With PET-OMAD-S (machine-learned potential), we obtain for BaCu2Si2N (Fmmm) a Γ-point frequency of the computational cell's topmost phonon branch of 980.3 cm^-1.

Calculations on HgCd₅Se₂Te₄ (P3m1, No. 156) with AM05 (remark: doubtful: it includes the strain energy of another functional's geometry) yield an E_f of -0.4 eV atom⁻¹.

Calculations on In5NP3As (Imm2) with SevenNet-l3i5 (machine-learned potential) yield a θ_D^el of 281.6 K.

Calculations on In₂GaAlAs₄ (Pmm2, No. 25) with HSE06 yield a calculated VBM–CBM gap of 1.1 eV.

With LDA, we obtain for Y₂CuPt (Fm3̄m, No. 225) a cell volume per atom of 20 A^3/atom.

Calculations on CoFeO₃ (R3c, No. 161) with rVV10 yield a net magnetization of 0.0 Bohr magnetons per atom.

With r2SCAN+D3(BJ)-ATM, we obtain for InGa₄P₅ (Imm2, No. 44) an E_f of -0.5 eV atom⁻¹.

With r2SCAN, we obtain for BaO₄Br₂ (Ccce, No. 68) a static dielectric constant of 6.

With PBEsol, we obtain for A15 Mo₃Ir (external pressure of 5 GPa) a lowest optical-branch frequency at the BZ center (negative for an imaginary mode) of 91.89 cm^-1.

Calculations on Ta₈AlGaGe₂ (P422, No. 89) (+2.4% biaxial strain parallel to (001)) with PBEsol yield a near-Fermi-level density of states (DOS, window half-width ≈ 0.4 eV) of 0.624 states/eV per atom, an energy relative to the unstrained structure of 22.17 meV per atom and a mean biaxial stress (tension positive) of 8.781 GPa.

Calculations on Zr2GeAsTe2 (P-4m2) with vdW-DF-cx yield a near-Fermi-level density of states (DOS, window half-width ≈ 0.2 eV) of 0.315 states/eV per atom.

With PBEsol, we obtain for LaAg₅F₈ (I4̄m2, No. 119) a lowest optical-branch frequency at the BZ center (negative for an imaginary mode) of 22.90 cm^-1.

Calculations on La₂Ag₂ZnHgGa₄ (C222, No. 21) with r2SCAN yield an E_f of -0.5 eV atom⁻¹.

Calculations on K2PdS2 (Immm) with HSE06@PBE yield a calculated lowest direct band-gap energy E_dir of 2.851 eV.

With PBEsol, we obtain for ZrTiPd (P4/mmm, No. 123) an in-plane ρλ product of 11.96 10⁻¹⁶ Ω m², a bulk resistivity × MFP, c direction of 18.27 10⁻¹⁶ Ω m², a ν_VRH of 0.347, an isotropic aggregate V_P of 5.182 km/s, a transverse wave speed c_T in a polycrystalline solid of 2.510 km/s and a θ_D^el of 323.4 K.

Calculations on Rb₃AgF₄ (Immm, No. 71) with r2SCAN yield an electron band mass of 0.69 m_e.

Calculations on NbW₃ (Immm, No. 71) with r2SCAN yield an a-axis length of 3.193 Å, a lattice parameter b of 4.521 Å, a lattice parameter c of 9.053 Å, a density of 16.38 g/cm^3, a mean nearest-neighbour (NN) spacing of 2.754 Å and a distance from tungsten to the closest atom in its first coordination shell of 2.750 Å.

Calculations on VRh (Cmmm, No. 65) with LDA yield a cell volume per atom of 13 A^3/atom. Measurements on VRh (P4/mmm) find a volume of 13.58 Å³/atom (diffraction).

With r2SCAN+D3(BJ)-ATM, we obtain for TiZrS₃Se (Cm, No. 8) an E_f of -1.6 eV atom⁻¹.

With rVV10, we obtain for Zr₃Se₂SH₃Cl₃ (Cm, No. 8) an E_f of -1.4 eV atom⁻¹.

With r2SCAN, we obtain for Mn2CoAl (P4mm) (remark: doubtful: a reported test of magnetic order or of stability may not show what is said of it) a net magnetization of 1.9 Bohr magnetons per atom. As measured, Mn2CoAl (inverse Heusler, F-43m) has a saturation moment per atom of 0.487 μB (arc-melted).

With mBJ, we obtain for SnSi₃ (P3̄m1, No. 164) a calculated lowest direct band-gap energy E_dir of 0.583 eV.

With r2SCAN, we obtain for TiNb₂Mo₃ (Cmm2, No. 35) (+2.4% biaxial strain parallel to (100)) a cell volume per atom of 17 A^3/atom.

Calculations on InGa₄P₂As₃ (R3m, No. 160) with r2SCAN yield an E_f of -0.4 eV atom⁻¹.

With r2SCAN+D3(BJ), we obtain for Mg₂RuH₆ (Fm3̄m, No. 225) an E_f of -0.4 eV atom⁻¹.

Calculations on TiPd₂Sn (P4/mmm, No. 123) with HSE06 yield a calculated VBM–CBM gap of 0.0 eV.

Calculations on CsHO (Cmc2₁, No. 36) (+1.5% biaxial strain parallel to (001)) with GW (G0W0@PBE) yield a calculated lowest direct band-gap energy E_dir of 5.855 eV.

With r2SCAN, we obtain for LaCuGa (Imm2, No. 44) a near-Fermi-level density of states (DOS, window half-width ≈ 0.4 eV) of 0.532 states/eV per atom, a directionally averaged bare plasma frequency of 2.575 eV and a bulk resistivity × MFP, directional mean of 29.22 10⁻¹⁶ Ω m².

With LDA, we obtain for Zr₂Cd₃ (P4/nmm, No. 129) (remark: doubtful: it includes the strain energy of another functional's geometry) an E_f of -0.1 eV atom⁻¹.

With PBEsol, we obtain for WTaSi₂ (P6̄m2, No. 187) an elastic stiffness constant C13 of 205.4 GPa, an elastic stiffness constant C33 of 354.2 GPa, an elastic stiffness constant C44 of 172.4 GPa, a directionally averaged bare plasma frequency of 5.033 eV, a free-carrier plasma energy in the ab plane of 5.279 eV and a c-axis Drude plasma frequency of 4.499 eV.

With HSE06, we obtain for Al₃N₂P (Imm2, No. 44) (biaxially strained by +1.6% in the (001) plane, cell otherwise fixed) a calculated lowest direct band-gap energy E_dir of 0.659 eV.

With MACE-MPA-0+D3(BJ) (machine-learned potential), we obtain for CaSbNO₂ (Ima2, No. 46) a lowest optical-branch frequency at the BZ center (negative for an imaginary mode) of -162.9 cm^-1.